When ScIn2N3 in P-3m1, no. 164 (-0.5% biaxial strain in the (0001) plane) is calculated with GW (G₀W₀@HSE06), the theoretical E_g is 2.29 eV.

We ran GGA-PBEsol on MnCo in Pmmn, no. 59 (on the lattice of MnIr) and found that its theoretical E_g is 0.00 eV.

We ran GGA-PBEsol on LaYCu2Al6 in Amm2 and found that its theoretical E_g is 0.00 eV.

We ran HSE on BeCdHgZnS4 in Pm, no. 6 and found that its theoretical E_g is 2.29 eV.

We ran HSE on As2STeSe in P2/m, no. 10 (on the lattice of Sb2STeSe) and found that its theoretical E_g is 0.37 eV.

When Sn2PbSi5 in P-42m (-2.25% uniaxial strain along [001], other dimensions held) is calculated with HSE, the theoretical E_g is 0.36 eV.

When AgZn2I5 in P1, no. 1 (at 1.5 GPa) is calculated with DSH, the theoretical E_g is 4.04 eV.

When ordered Hg0.25Mg0.75S0.5Te0.5 in R3m, no. 160 is calculated with M05-2X, the theoretical E_g is 3.07 eV.

When Y2Hf2Ru3Ir in I4mm is calculated with HSEsol, the theoretical E_g is 0.00 eV.

When H2AlCl5 in P1, no. 1 is calculated with HSE06+D3(BJ), the theoretical E_g is 6.82 eV.

When TiVN in P3m1, no. 156 is calculated with HSE, the theoretical E_g is 0.00 eV.

We ran HSE on NiPtAs2 in P-3m1, no. 164 and found that its theoretical E_g is 0.00 eV.

When ZnPtAs in F-43m, no. 216 is calculated with HSE, the theoretical E_g is 0.00 eV.

When Au3NbTe4 in P-43m, no. 215 is calculated with DFT-LDA, the theoretical E_g is 0.91 eV.

When Y2InBiO7 in Ama2, no. 40 is calculated with DD-r²SCANH+SOC, the theoretical E_g is 3.56 eV.

We ran HSE on Mn2B in I4/mcm, no. 140 and found that its theoretical E_g is 0.00 eV. Experimentally, Mn2B (phase not stated) has a band gap of 0 eV (a metal, no gap).

When Ca5VO6 in C2/m, no. 12 (-1% uniaxial strain along [010]) is calculated with r²SCANh (remark: not the ground state), the theoretical E_g is 2.40 eV.

We ran HSE03 on HfZrGe2O8 in Cm (on the lattice of HfTiGe2O8) and found that its theoretical E_g is 5.66 eV.

We ran DFT-LDA on MgCN2 in R-3m, no. 166 (-2% biaxial strain in the (0001) plane) and found that its theoretical E_g is 3.53 eV.

We ran B3LYP on F in R-3m, no. 166 and found that its theoretical E_g is 6.06 eV.

We ran r²SCAN on Mg3Hf2TiZr3Pd3 in Cmm2, no. 35 and found that its theoretical E_g is 0.00 eV.

When Zn2AlBiO6 in R3, no. 146 is calculated with WC, the theoretical E_g is 0.99 eV.

We ran r²SCAN+rVV10 on RbCrF6 in R-3, no. 148 and found that its theoretical E_g is 0.50 eV.

When ordered Y2Hf0.5Zr0.5N3 in C2/m, no. 12 (-3.6% biaxial strain in the (001) plane) is calculated with HSEsol+SOC, the theoretical E_g is 0.00 eV.

We ran r²SCAN on CsLaTeSe in R3m, no. 160 and found that its theoretical E_g is 2.15 eV.

We ran HSE on SrNi2Sb2 in P-3m1, no. 164 and found that its theoretical E_g is 0.00 eV.

We ran HSE on CsHgZn3As3 in Pmm2, no. 25 and found that its theoretical E_g is 0.21 eV.

We ran r²SCAN-L on ScInSe2 in P63/mmc, no. 194 (+1% biaxial strain in the (0001) plane) and found that its theoretical E_g is 0.41 eV.

We ran r²SCAN+D4 on LaLuCu2O2Se2 in P4mm (-2.4% uniaxial strain along [100]) and found that its theoretical E_g is 1.52 eV.

We ran DSH on Ba2BiTaO6 in R-3, no. 148 (at 10 GPa) and found that its theoretical E_g is 4.07 eV. In experiments on Ba2BiTaO6 (R-3), the band gap is 3.2 eV (film, 40 nm, optical absorption).

We ran M06-2X on CdIn4P4Se in R3m, no. 160 (on the lattice of CdGa4P4Se) and found that its theoretical E_g is 4.15 eV.

When SrAuAs in P-6m2, no. 187 is calculated with BEEF-vdW, the theoretical E_g is 0.00 eV.